Simulation summary

Task: estimate the GGA-PBEsol result for stannite Cu2HgSnSe4.
Answer: volume 24.3 Å³ per atom
Experimentally, it has a volume of 24.25 Å³/atom (diffraction).